Computed values

formula & symmetry & theory & remark & calculated band gap [eV] & measured \\
\hline
RuAsP & Pmn21 & HSE & - & 1.01 & RuAsP (phase not stated): optical gap = 0.8 eV (298 K, approximate, sintered powder, diffuse reflectance) \\
Pb2BrCl3 & Pn-3m & r2SCAN+rVV10 & - & 3.51 & - \\
SmSI & R$\bar{3}$m & HSE & 4f levels left out & 3.24 & - \\
ordered Sr$_{1.5}$Ca$_{0.5}$SiS$_4$ & P1 & r²SCAN & - & 3.42 & - \\
CaCl$_2$ (calcium dichloride) & P4$_2$/nmc & HSE & - & 6.32 & CaCl2 (Pnnm): band gap = 10.5 eV (single crystal, XPS and quantum yield) \\
β-trilithium vanadate & - & DD-r2SCANH & - & 7.57 & optical gap = 3.87 eV (single crystal, UV-visible transmission edge) \\
Al$_3$AsS$_3$ & Pmm2 & r²SCAN & - & 2.18 & - \\
CaThN$_2$ & I4$_1$/amd & HSE & - & 1.88 & - \\
Pb$_3$GeO$_5$ & P2$_1$ & HSE & - & 3.31 & - \\
Sc2Ni4Pd2B & P4/mmm & r²SCAN & - & 0.00 & - \\
Li$_2$AuP & Cmcm & HSE & - & 0.00 & - \\
CdSn$_3$P$_8$ & R$\bar{3}$ & GGA-PBEsol & - & 0.00 & - \\
Li$_3$BeTeCl$_3$ & R3m & an optimally tuned hybrid with spin-orbit coupling & - & 5.94 & - \\
B2 HoHg & - & r²SCAN & 4f levels left out & 0.00 & - \\
TlGe$_3$TeI$_5$ & P3m1 & HSE & - & 1.28 & - \\
LuAlB$_2$O$_6$ & C2/c & PBE0 & - & 8.81 & - \\
LaNi$_2$Rh$_2$Si & Cmmm & r²SCAN & - & 0.00 & - \\
Bi$_4$ZrTi$_2$O$_{12}$ & Aea2 & G0W0 with spin-orbit coupling & - & 4.01 & - \\
Bi$_3$TeBr$_7$ & P3m1 & HSE06+D3 & - & 2.71 & - \\
BiFeS & P2$_1$/c & HSE & - & 0.00 & - \\
NaZrTcH$_6$ & R$\bar{3}$m & r²SCAN & - & 2.65 & - \\
monoclinic strontium metaniobate & - & r²SCAN & - & 3.53 & band gap = 4.18 eV (powder, UV-vis diffuse reflectance absorption edge) \\
K$_3$SbO$_3$ & R3m & HSE & - & 2.41 & - \\
ZrSe$_2$Cl$_2$ & C2/m & HSE & - & 1.69 & - \\
Sr$_6$PbSn$_2$Se$_9$ & Cm & HSE & - & 2.25 & - \\
K2MgBr4 & I4/mmm & r2SCAN+rVV10 & - & 4.54 & - \\
NaAlSi$_3$O$_8$ & Pc & r²SCAN & - & 5.78 & - \\
ordered CaI$_{0.75}$Cl$_{1.25}$ & R3 & G0W0 with spin-orbit coupling & - & 6.60 & - \\
cubic Rb2GeF6 & Fm-3m & HSE & - & 8.77 & - \\
Hg$_2$SiSe$_4$ & I$\bar{4}$ & HSE & - & 1.66 & - \\
Na$_2$Sr$_2$Ti$_4$VSi$_2$O$_{16}$(PO$_4$) & Pc & r²SCAN & - & 3.39 & - \\
CaSbI$_2$ & P$\bar{3}$m1 & rev-vdW-DF2 & - & 0.72 & - \\